Computed values

LiNb3O8 (P21/c) by r2SCAN0 => calculated E$_g$ (direct) 5.88 eV [measured: band gap 3.76 eV (powder, diffuse reflectance)]